{"formula": "CsFeF6", "sg": "R-3", "xc": "r²SCAN+U", "remark": "the magnetic order is undecided", "largest local moment [μB]": 2.51, "magnetic polarization J [T]": 0.00, "energy of the lowest non-ferromagnetic order relative to the ferromagnetic state [meV per magnetic atom]": 0.0}
{"formula": "Ra2SiO4", "sg": "P-3m1", "case": "(01-11) surface", "xc": "r2SCAN", "valence band maximum below the vacuum level [eV]": 3.62}
{"formula": "Lu2SnS5", "sg": "Pmmn", "xc": "r2SCAN", "ΔE_f [eV per atom]": -1.60}
{"formula": "Cu2TiO4", "sg": "I41/a", "xc": "r²SCAN+U", "ΔE_f [eV per atom]": -1.73}
{"formula": "BaInNb2O6", "sg": "Fm-3m", "case": "wavelength: 633, thickness: 10", "xc": "r2SCAN", "smallest eigenvalue of the plasma frequency tensor [eV]": 3.76, "ratio of the two largest principal plasma energies (smaller/larger)": 1, "photon-energy span of the optically clear window above the lowest-lying plasmon mode [eV]": 0.79, "reflectance at 633 nm [%]": 9, "plasmonic figure of merit −ε′/ε″ at 633 nm": 0.00, "lightness in CIE L*a*b* colour space": 44}
{"formula": "La2P3N7", "sg": "P-421m", "xc": "r2SCAN", "volume per atom [Å^3/atom]": 12.5}
{"formula": "TlYS2", "sg": "R-3m", "xc": "HSE06", "theoretical minimum direct band gap [eV]": 3.27, "bandgap calculated with spin–orbit coupling (SOC) [eV]": 1.94}
{"formula": "PtGeO4", "sg": "P2/m", "xc": "r2SCAN", "theoretical E_g [eV]": 0.39}
{"formula": "Bi3TaO7(010) surface", "sg": "Cmcm", "xc": "r2SCAN", "γ_surf [J m⁻²]": 0.53}
{"formula": "Cu2In2Se3S", "sg": "C2", "xc": "r2SCAN", "volume per atom [Å^3/atom]": 23.7}
{"formula": "Sc2HfTaOs4", "sg": "P4/mmm", "xc": "r2SCAN", "volume per atom [Å^3/atom]": 16.4}
{"formula": "LaYNb2O2N4", "sg": "Pmc21", "xc": "HSE06", "theoretical E_g [eV]": 2.26}
{"formula": "Hf5VC6", "sg": "C2/m", "xc": "r2SCAN", "bulk elastic modulus [GPa]": 251}
{"formula": "Ni3H2Se", "sg": "P4/nmm", "xc": "r2SCAN", "remark": "the magnetic order is undecided", "largest local moment [μB]": 0.22, "magnetic polarization J [T]": 0.08, "abs((N_↑ − N_↓)/(N_↑ + N_↓)) at E_F [%]": 8, "energy of the lowest non-ferromagnetic order relative to the ferromagnetic state [meV per magnetic atom]": 0.5}
{"formula": "BaMgTe2O7", "sg": "Ama2", "xc": "r²SCAN+rVV10", "ΔE_f [eV per atom]": -2.02}
{"formula": "Li2Ag4Te3", "sg": "P-3m1", "xc": "r²SCAN+D4", "total magnetic moment per atom [μB/atom]": 0.00}
{"formula": "BiTaO4", "sg": "P-1", "xc": "an optimally tuned hybrid (PBE-based, with a spin-orbit correction)", "theoretical energy difference ΔE_g between the smallest direct and fundamental band gaps using the optimally tuned (OT) hybrid [eV]": 0.00}
{"formula": "WC-type VN", "measured": "VN (fcc, Fm-3m): resistivity 85 μΩ cm", "xc": "PBEsol", "intrinsic resistivity at 300 K [μΩ cm]": 18.8}
{"formula": "Y3CS", "sg": "C2/m", "xc": "PBEsol", "ΔE_f [eV per atom]": -1.11}
{"formula": "LiBa4Ir3N6", "sg": "Im-3m", "xc": "HSE06", "highest zone-centre vibrational wavenumber from HSE06, excluding the LO shift [cm^-1]": 1025, "band strength A of the most intense infrared absorption with the HSE06 hybrid functional [km/mol per formula unit]": 4831, "total IR intensity per unit volume (HSE06) [km/mol per Å³]": 32.86, "HSE06-calculated ratio of the strongest infrared line's strength to the summed strength of all lines [%]": 52, "HSE06 frequency of the most intense IR mode [cm^-1]": 855}
{"formula": "Cs2TlAs3P4(210) surface", "sg": "Pnma", "xc": "r²SCAN+rVV10", "γ_surf [J m⁻²]": 0.26}
{"formula": "Hf(CN2)2", "sg": "C2/c", "xc": "r²SCAN+rVV10", "calculated density [g/cm³]": 4.02, "formation energy with respect to competing phases [meV atom⁻¹]": 64, "cohesive energy E_c [eV per atom]": 6.52}
{"formula": "TiTa5C6", "sg": "C2/m", "measured": "TiTa5C6 (alloy, Fm-3m): Young's modulus 544 GPa", "xc": "r2SCAN", "modulus of rigidity (G) [GPa]": 230, "E [GPa]": 560}
{"formula": "Cs6CdIn6Sn6", "sg": "R-3", "case": "(10-10) surface", "xc": "r2SCAN", "γ_surf [J m⁻²]": 0.22}